At the r²SCAN level, GaAl4N5 (Immm) (-3% uniaxial strain along [010]) shows a strain energy per atom of 9.328 meV/atom and a uniaxial stress (+ tensile, − compressive) of -12.12 GPa.
According to rev-vdW-DF2, Pb₃Zn₂Se₂Te₃ (Cm, no. 8) has a formation energy from the elements of -0.38 eV atom⁻¹.
At the r²SCAN+D4 level, AuPS₂ (Pm, no. 6) (biaxially strained by -1% in the (100) plane) shows a volume of 21.9 Å³/atom.
According to GGA-PBEsol, Sc2O2S (P-3m1) has a static relative permittivity of 18.3.
At the r²SCAN level, Ba₂H₃Br (P3̄m1, no. 164) shows a static relative permittivity of 10.5.
In experiments on Ba2CaWO6 (Fm-3m), a = 8.388 Å. According to r²SCAN, Ba2CaWO6 (Fm-3m) has a length of lattice vector a of 8.405 Å, a ρ_calc of 6.651 g/cm³ and an average distance from each atom to its closest neighbor of 2.170 Å.
At the r²SCAN level, TiSnTe (P4/nmm) (remark: doubtful) shows a ρph(300 K) in the ab plane of 42.71 μΩ cm, a phonon-limited electrical resistivity ρc at 300 K of 475.9 μΩ cm, an electron-phonon coupling strength λ of 0.150 and an electronic mean free path at T = 300 K of 6.917 nm.
According to GGA-PBEsol, Ge₅C (P3m1, no. 156) has a volume of 19.1 Å³/atom.